Computed values

| crystal | space group | theory | computed band gap [eV] | experiment |
|---|---|---|---|---|
| rhombohedral Lu4Ba3O9 | R3 | DFT-HSE06 | 5.00 | band gap 5.64 eV (powder, diffuse reflectance) |